Calculated properties

chalcopyrite zinc germanium phosphide in I-42d by PBEsol → theoretical widest DOS gap near the Fermi level E_F 1.072 eV, theoretical energy separation between the highest filled and lowest empty states 1.072 eV; vs observed: band gap = 2.2 eV
AgI in F-43m, Na substituting for Ag, 1 in 16 by PBE → theoretical widest DOS gap near the Fermi level E_F 1.444 eV, theoretical energy separation between the highest filled and lowest empty states 1.444 eV; vs observed: undoped AgI (zincblende, F-43m): band gap = 2.8 eV
hexagonal lanthanum oxide in P-3m1, P_O defect (4-fold site), sublattice concentration 1/18 by HSE06 → theoretical widest DOS gap near the Fermi level E_F 2.832 eV, theoretical energy separation between the highest filled and lowest empty states 0.000 eV, net spin magnetic moment per cell 1 Bohr magnetons, largest local spin magnetic moment μ_spin 0.505 Bohr magnetons; vs observed: undoped La2O3 (P-3m1): band gap = 5.4 eV
rhombohedral Al2NP in R3m, neutral v_P defect, (0001) biaxial strain ε = +0.75% (indexed on the ordered crystal's axes), 28 atoms per cell by PBE → theoretical widest DOS gap near the Fermi level E_F 0.446 eV, theoretical energy separation between the highest filled and lowest empty states 0.000 eV
MnSiN2 in Pna21, Ga substituting for Si, 1 in 8 by r2SCAN → theoretical widest DOS gap near the Fermi level E_F 2.287 eV, theoretical energy separation between the highest filled and lowest empty states 0.000 eV; vs observed: undoped MnSiN2 (Pna21): band gap = 3.5 eV (powder, diffuse reflectance)
monoclinic Al2GaBN4 in Pm by r²SCAN0 → theoretical widest DOS gap near the Fermi level E_F 4.448 eV, theoretical energy separation between the highest filled and lowest empty states 4.448 eV
monoclinic silica in C2 by HSE06@PBE → theoretical widest DOS gap near the Fermi level E_F 7.554 eV, theoretical energy separation between the highest filled and lowest empty states 7.554 eV; vs observed: SiO2 (amorphous, fused silica): band gap = 9.0 eV (298 K)
rhombohedral scandium aluminate in R3c, neutral v_O defect, supercell of 40 atoms by LDA → theoretical widest DOS gap near the Fermi level E_F 2.562 eV, theoretical energy separation between the highest filled and lowest empty states 1.807 eV